DFT results

trigonal BaIrPtO$_{6}$ [P312, trigonal] ((0001) plane strained biaxially by +1%, remaining dimensions unchanged) was studied in PBEsol, where its magnetic moment equals 0.16 μB/atom.

Within mBEEF, rhombohedral Ba$_{2}$PtNiO$_{6}$ [R-3, rhombohedral] (cell parameters taken from Sr$_{2}$PtNiO$_{6}$) is found to have a magnetic moment of 0.15 μB/atom.

tetragonal UNiP$_{2}$ [P4/nmm, tetragonal] was studied in PBEsol, where its magnetic moment equals 0.28 μB/atom.

Within PBEsol, orthorhombic RhCo$_{3}$Ag$_{2}$ [Amm2, orthorhombic] is found to have a magnetic moment of 0.99 μB/atom.

monoclinic Co$_{4}$Pt$_{3}$Mn$_{2}$ [C2/m, monoclinic] (biaxially strained by -1.2% in the (001) plane) was studied in HSE06, where its magnetic moment equals 1.86 μB/atom.

tetragonal NiPd$_{2}$Fe [P4/mmm, tetragonal] ((001) plane strained biaxially by +2%, remaining dimensions unchanged) was studied in PBEsol, where its magnetic moment equals 1.14 μB/atom.

Within r²SCAN+SOC, monoclinic NaRuO$_{3}$ [P2$_{1}$/m, monoclinic] is found to have a magnetic moment of 0.20 μB/atom.

Within AM05, monoclinic Ca$_{2}$CuF$_{8}$ [C2/m, monoclinic] is found to have a magnetic moment of 0.00 μB/atom.

Within M06-2X, monoclinic Mg$_{2}$Mn$_{2}$S$_{3}$Se [Cm, monoclinic] (uniaxial ε_[001] = +3%, ε$_{⊥}$ = 0) is found to have a magnetic moment of 0.00 μB/atom.

Within rVV10, orthorhombic V$_{4}$Nb$_{2}$MoWTe$_{16}$ [Amm2, orthorhombic] is found to have a magnetic moment of 0.15 μB/atom.

Measurements on MnFe2Al (Fm-3m) find a saturation moment per atom of 0.3425 μB (2 K, spontaneous magnetization). Within SCAN, MnFe2Al [F-43m] (remark: not the ground state) is found to have a magnetic moment of 2.01 μB/atom.

orthorhombic MnTe$_{2}$ [Cmce, orthorhombic] was studied in v2-sregTM, where its magnetic moment equals 1.01 μB/atom.

Nb3Co2Cu2 [I4/mmm] (at 3 GPa) was studied in PBEsol (remark: doubtful: two programs disagree under PBEsol), where its magnetic moment equals 0.18 μB/atom.

HfFe5 [F-43m] (+1% biaxial strain in the (001) plane) was studied in HSE06, where its magnetic moment equals 2.04 μB/atom.

Within PBEsol, Co4Al3Ni3 [P3m1] is found to have a magnetic moment of 0.69 μB/atom.

Experiment gives unstrained MnCo2Sn (Fm-3m) a saturation moment per atom of 1.27 μB (saturation magnetisation). MnCo2Sn [Fm-3m] (+1.5% biaxial strain in the (111) plane) was studied in HSEsol, where its magnetic moment equals 1.55 μB/atom.